DFT results

MACE-MPA-0 (machine-learned potential) run on Ta2V2C3N (Fmm2) finished: mean atomic volume = 10 Å3/atom
LDA run on Ge2SeTe (Cm), (010) surface, 12.1 Å film finished: ionisation energy = 5.1 eV
PBE run on sodium molybdenum selenide (NaMo3Se3) (P63/m, hexagonal) finished: mean atomic volume = 22 Å3/atom
PBE run on Cu2Sb-type manganese aluminum germanide (100) surface, 5.8 Å film (remark: doubtful: it includes the strain energy of another functional's geometry) finished: specific surface energy = 1.4 J/m^2
HSE06@PBE run on Zn2CdS2Se (11-20) surface (P3m1, trigonal), 7.9 Å film finished: calculated direct band gap = 2.830 eV
CHGNet 0.3.0 (machine-learned potential) run on tetragonal strontium titanium oxide finished: mean atomic volume = 12 Å3/atom [experimental value: volume = 11.84 Å³/atom (diffraction)]
vdW-DF-cx run on SnSi4CGe4 (Cm, monoclinic), neutral Si on the Ge site (SiGe) (site 2 of 4), 30-atom cell finished: electronic density of states near the Fermi level (within about 0.4 eV) = 0.111 states/eV per atom
PBE run on CrLiSSe (R3m, rhombohedral), neutral Li self-interstitial (Li_i), 28-atom cell, from the pure elements finished: defect formation enthalpy ΔH_f = -0.1 eV
MACE-MPA-0 (machine-learned potential) run on cubic disodium sulfide (111) surface, 7.5 Å film finished: specific surface energy = 0.3 J/m^2
PBE run on Sn3Si15Ge16Sb2 (Cm, monoclinic), close pair finished: minimum Sb–Sb separation = 3.984 Å
PBEsol run on molybdenum(IV) selenide, Nb-for-Mo substitution (NbMo) in a sheet, 14.3% Nb finished: workfunction = 5.5 eV
WC run on intermetallic Co3Cu (P-6m2, hexagonal) finished: electronic density of states near the Fermi level (within about 0.4 eV) = 0.978 states/eV per atom, spin polarisation in the vicinity of the Fermi level = -59.16 %, highest spin moment of any atom = 1.648 μB
TPSS run on tantalum niobium carbide (TaNbC2) (P-6m2, hexagonal), P-for-C substitution (PC) (next to 3 Nb and 3 Ta), under +1.5% of biaxial strain in the (0001) plane, 25% P finished: electronic density of states near the Fermi level (within about 0.4 eV) = 0.642 states/eV per atom
SevenNet-0 (machine-learned potential) run on SnZrHf2Si4O16 (P-4m2, tetragonal) finished: mean atomic volume = 11 Å3/atom
MACE-MPA-0+D3(BJ) (machine-learned potential) run on Al4AsP3O16 (I-4, tetragonal) finished: mean atomic volume = 16 Å3/atom
PBEsol run on SnZr2GeSi2N8 (Pm, monoclinic) finished: calculated energy band gap = 1.5 eV
PBEsol run on Ge5Si2C (11-20) surface (P3m1, trigonal), 5.7 Å film finished: average nearest-neighbour interatomic distance = 2.238 Å, slab thickness between the outermost nuclei = 4.724 Å, closest atom–atom distance = 1.600 Å
PET-OMat-S+D3(BJ) (machine-learned potential) run on InGaAlSb3 (Pm) finished: isotropic shear modulus μ (Hill approximation) = 23.87 GPa, modulus of elasticity (Hill average) = 61.35 GPa, maximum phonon frequency at Γ (simulation cell) = 310.6 cm-1, Poisson's ratio (Hill) = 0.285, Vickers hardness (empirical model) = 3.605 GPa, longitudinal sound speed in the polycrystalline material = 3.919 km/s
MACE-MPA-0 (machine-learned potential) run on beta-gallia finished: mean atomic volume = 11 Å3/atom [experimental value: volume = 10.44 Å³/atom (273 K, diffraction)]
r2SCAN+D4 run on Al2SeS (R3m, rhombohedral), 2D slab, 1 layer finished: ionisation energy = 6.3 eV
PBEsol run on intermetallic LiBeIrCu (110) surface (F-43m, cubic), 7.8 Å film finished: workfunction = 3.6 eV
PBE0@PBE run on beta-Ge3N4 (P63/m) finished: calculated energy band gap = 4.2 eV
PBE+D3(BJ) run on rutile stannic oxide (P42/mnm, tetragonal) (remark: doubtful: it includes the strain energy of another functional's geometry) finished: formation energy from the elements = -1.8 eV atom⁻¹ [experimental value: formation enthalpy = -580.8 kJ/mol, or -2.007 eV/atom (cassiterite, 298.15 K)]
PBE+D3 run on GeSi5N8 (I-4, tetragonal), neutral N vacancy (VN) (next to 3 Si), 28-atom cell, from the pure elements (remark: doubtful: it includes the strain energy of another functional's geometry) finished: defect formation enthalpy ΔH_f = 5.3 eV